{"formula": "Sn2Nb3Hf2C4", "sg": "P-3m1, trigonal", "xc": "r²SCAN", "volume [Å3/atom]": 15.1}
{"formula": "Be50C19N8", "sg": "P-31m, trigonal", "xc": "r²SCAN", "volume [Å3/atom]": 6.8}
{"formula": "InCs2BTe5", "sg": "P1, triclinic", "xc": "r2SCAN+rVV10", "volume [Å3/atom]": 38.9}
{"formula": "Zr13Te18", "sg": "P-31m, trigonal", "xc": "r2SCAN+D3", "volume [Å3/atom]": 27.2}
{"formula": "Ga6Mn", "sg": "P2_1/m, monoclinic", "xc": "r²SCAN", "volume [Å3/atom]": 17.5}
{"formula": "Ti3ZrNiMgO10", "sg": "P2/m, monoclinic", "xc": "HSE06", "volume [Å3/atom]": 11.8}
{"formula": "La3SbS6", "sg": "P6_3, hexagonal", "xc": "r²SCAN", "volume [Å3/atom]": 27.9}
{"formula": "Co18Ag20Ge3", "sg": "P-3", "xc": "r²SCAN", "volume [Å3/atom]": 14.4}
{"formula": "ScMg2CaSrLiN4", "sg": "P2_1/m, monoclinic", "xc": "r²SCAN", "volume [Å3/atom]": 13.6}
{"formula": "Sn4PdCs2", "sg": "Ccce, orthorhombic", "xc": "r2SCAN+rVV10", "volume [Å3/atom]": 42.1}
{"formula": "CdMg2SeS2", "sg": "Cmc2_1, orthorhombic", "xc": "HSEsol", "volume [Å3/atom]": 24.1}
{"formula": "BaGa2Se4", "sg": "Cccm", "xc": "r²SCAN", "volume [Å3/atom]": 29.4}
{"formula": "HfGe7O16", "sg": "P2, monoclinic", "xc": "r²SCAN", "volume [Å3/atom]": 15.7}
{"formula": "FeBiO4", "sg": "Pnc2, orthorhombic", "xc": "r2SCAN+U", "volume [Å3/atom]": 11.9}
{"formula": "lithium perchlorate (LiClO4)", "sg": "Pnma, orthorhombic", "xc": "r²SCAN", "volume [Å3/atom]": 11.8, "measured": "volume 12.05 Å³/atom (diffraction)"}
{"formula": "diindium pentatelluride (In2Te5)", "sg": "Cc, monoclinic", "xc": "HSE06+D3", "volume [Å3/atom]": 32.7, "measured": "In2Te5 (C2/c): volume 35.19 Å³/atom (diffraction)"}
{"formula": "Ga4Sc2O9", "sg": "P6_3cm, hexagonal", "xc": "r²SCAN", "volume [Å3/atom]": 10.8}
{"formula": "MgSb2Te2", "sg": "R-3m, rhombohedral", "xc": "r2SCAN+rVV10", "volume [Å3/atom]": 28.9}
{"formula": "bismuth selenide (Bi2Se3)", "sg": "P2_1/m, monoclinic", "xc": "r2SCAN+rVV10", "volume [Å3/atom]": 30.6, "measured": "Bi2Se3 (R-3m): volume 28.38 Å³/atom (diffraction)"}
{"formula": "YCa2NaO4", "sg": "I-42m, tetragonal", "xc": "r²SCAN", "volume [Å3/atom]": 13.7}
{"formula": "AlPt2Ca", "sg": "P6_3/mmc, hexagonal", "xc": "PBEsol", "volume [Å3/atom]": 18.7}
{"formula": "SnAl2In6ZnN10", "sg": "P1, triclinic", "xc": "r²SCAN", "volume [Å3/atom]": 14.0}
{"formula": "USbO5", "sg": "C2/c", "xc": "r2SCAN+U", "volume [Å3/atom]": 14.0}
{"formula": "Pt6Ag2Sn8H", "sg": "Amm2", "case": "no spin", "xc": "r²SCAN", "volume [Å3/atom]": 20.1}